DFT results

RbK2CrF6 in No. 14 by r²SCAN+U => m(Cr) 2.42 μB
ScZr3Co8 in No. 160 by r²SCAN => m(Sc) -0.35 μB
CePtAl in No. 62 by r²SCAN => m(Ce) 0.93 μB
Sc4RhSb in P21/m by r²SCAN => m(Rh) 0.03 μB, m(Sb) -0.04 μB
ZrCl in No. 164 by r²SCAN+rVV10 => m(Zr) 0.07 μB
TlPuTe2 in R-3m by r²SCAN+rVV10 => m(Pu) 4.97 μB, m(Te) -0.08 μB
Sr4Th3PuN8 in R-3m by r²SCAN => m(Pu) 3.74 μB
YCd2 in No. 191 by r²SCAN => m(Y) 0.12 μB
Ti5VMn6 in No. 71 by r²SCAN => m(V) -1.78 μB
ZrTaRu2 in No. 123 by r²SCAN => m(Ru) 0.23 μB
Mn2Pd5Zn in No. 55 by r²SCAN => m(Mn) 4.14 μB, m(Zn) -0.04 μB
Co4Rh5 in No. 139 by r²SCAN => m(Co) 2.18 μB
Sc2HfAl3 in Imma by r²SCAN => m(Hf) 0.06 μB
CePuCl6 in P-6 by r²SCAN+U => m(Ce) 0.99 μB, m(Pu) 4.79 μB
Y4CuAl in No. 15 by r²SCAN => m(Cu) 0.04 μB, m(Al) -0.04 μB
Fe2Zn in No. 139 by r²SCAN => m(Fe) 2.74 μB, m(Zn) -0.09 μB
Mn4AuS8 in No. 216 by r²SCAN => m(Au) -0.11 μB, m(Mn) 3.32 μB
U2N2Po in I4/mmm by r²SCAN => m(U) 1.61 μB, m(N) -0.13 μB, m(Po) -0.07 μB
CsBiMnCl6 in No. 149 by r²SCAN+U+rVV10 => m(Mn) 4.50 μB
Cs4Ag3SrF12 in Im-3m by r²SCAN => m(Ag) 0.57 μB
Hf2Co6B in Fm-3m by r²SCAN => m(Hf) -0.19 μB, m(Co) 0.70 μB, m(B) -0.06 μB
NiPt5Al2 in No. 55 by r²SCAN => m(Ni) 0.88 μB
YbRe3O12 in No. 176 by r²SCAN => m(Yb) 0.96 μB
Fe3Ir in No. 139 by r²SCAN => m(Ir) 0.73 μB
Li2PuCl8 in C2/m by r²SCAN+rVV10 => m(Pu) 3.84 μB
CrNi5Ir6 in C2/m by r²SCAN => m(Cr) -1.91 μB
Cs2CrPu3O12 in No. 166 by r²SCAN => m(Cr) 2.15 μB
Li2MgMn3O8 in P4332 by r²SCAN+U => m(Mn) 2.63 μB; vs experiment: ordered moment = 3 μB (cation-ordered cubic spinel, powder, for Mn, 1.8 K, SQUID magnetisation isotherm up to 7 T)
NiRh2Pd in P4/mmm by r²SCAN => m(Ni) 1.09 μB, m(Rh) 0.98 μB, m(Pd) 0.42 μB
Cs4La3PuS8 in No. 166 by r²SCAN+rVV10 => m(Pu) 4.76 μB
Co3MnN4 in I-42m by r²SCAN => m(Mn) -1.33 μB, m(N) 0.03 μB
Th5Np3S8 in No. 166 by r²SCAN => m(Np) 3.60 μB